{"compound": "beta-SiC", "system": "(001) biaxial strain, ε = +0.5%", "method": "GFN1-xTB (tight binding)", "lowest optical phonon at the zone centre (negative if imaginary) [cm⁻¹]": 680.2}
{"compound": "Ba2ZrRuO6", "space_group": "No. 12", "method": "revTPSS", "net magnetic moment [μB/atom]": 0.20}
{"compound": "L10 FePt", "space_group": "No. 123", "system": "(001) biaxial strain, ε = +0.8%", "method": "MEAM (force field)", "volume [Å³/atom]": 13.4, "measured": "unstrained FePt (P4/mmm): volume = 13.70 Å³/atom (diffraction)"}
{"compound": "face-centered cubic Ti", "method": "GGA-PBEsol", "lattice constant a [Å]": 4.048, "density [g/cm³]": 4.793, "mean distance to the nearest neighbour [Å]": 2.862, "measured": "Ti (fcc, Fm-3m): a = 4.02 Å (film, nanostructure, nanocrystalline, initial growth stage, ion-beam sputtered); Ti (phase not stated): density = 4510 kg/m³ (100 K)"}